Computed values

At the DFT-HSE06 level, Rb4Tl2PbHg8CdS16 (F222) shows a computed band gap of 1.63 eV. At the DFT-r2SCAN level, thorium scandium silicide (Th2ScSi2) (P4/mbm) shows a computed band gap of 0.00 eV. According to r²SCANh, uranic oxide (UO3) (Pm-3m) has a computed band gap of 2.83 eV. In the lab, it shows a band gap of 2.17 eV (experimental value quoted from Idriss). According to DFT-r2SCAN, tin molybdenum oxide (SnMoO4) (P2_13) has a computed band gap of 3.23 eV. According to DFT-HSE06, barium lead sulfide (BaPbS2) (Amm2) has a computed band gap of 2.70 eV. At the G0W0 with spin-orbit coupling level, bismuth orthotantalate (BiTaO4) (C2/c) shows a computed band gap of 4.02 eV. In the lab, BiTaO4 (P-1) shows a band gap of 3.06 eV (powder, UV-vis diffuse reflectance). At the DFT-HSE06 level, MgCdTe2 (I-42d) shows a computed band gap of 2.39 eV. According to vdW-DF-cx, potassium strontium telluride (K2Sr8Te9) (R-3m) has a computed band gap of 1.75 eV. At the G0W0 with spin-orbit coupling level, strontium bismuth oxide (Sr2Bi2O7) (Imma) shows a computed band gap of 1.95 eV. At the DFT-HSE06 level, Mg7Cd5O12 (P-3m1) shows a computed band gap of 1.58 eV. At the DFT-HSE06 level, mixed-valence perovskite CsAuI3 shows a computed band gap of 0.77 eV. Experiment gives it a band gap of 1.31 eV (mixed-valence double perovskite, direct). At the r²SCAN+rVV10 level, barium gallium tin antimonide (Ba2Ga6Sn9Sb2) (F-43m) shows a computed band gap of 0.62 eV. According to DFT-HSE06, Y2HfSnW2O12 (P2) has a computed band gap of 1.57 eV. At the DFT-HSE06 level, Be2GaSi2N5 (C2221) shows a computed band gap of 4.75 eV. At the DFT-HSE06 level, modified spinel zinc orthosilicate shows a computed band gap of 4.22 eV. As measured, Zn2SiO4 (willemite, R-3) has a band gap of 5.4 eV. According to DFT-r2SCAN, nickel aluminum oxide (Ni3Al4O9) (C2/m) has a computed band gap of 2.40 eV. According to DFT (LDA), Tc4GeAs6Te (Pm) has a computed band gap of 0.00 eV. At the DD-r²SCANH level, VBO4 (I4_1/amd) shows a computed band gap of 2.14 eV. According to DFT-HSE06, Te4S5 (C2) has a computed band gap of 1.31 eV. According to DFT-HSE06, radium tin oxide (RaSn2O5) (Cmce) has a computed band gap of 3.18 eV. According to DFT-HSE06, RhAgCdSi (F-43m) has a computed band gap of 0.00 eV. At the G0W0 with spin-orbit coupling level, Zn5In4As4Te5 (Imm2) shows a computed band gap of 1.06 eV. At the DFT-HSE06 level, SrCa2Cd2As2Se2 (R-3m) shows a computed band gap of 1.77 eV. At the HSE06+D3 level, InNHF (Pmn2_1) shows a computed band gap of 2.43 eV.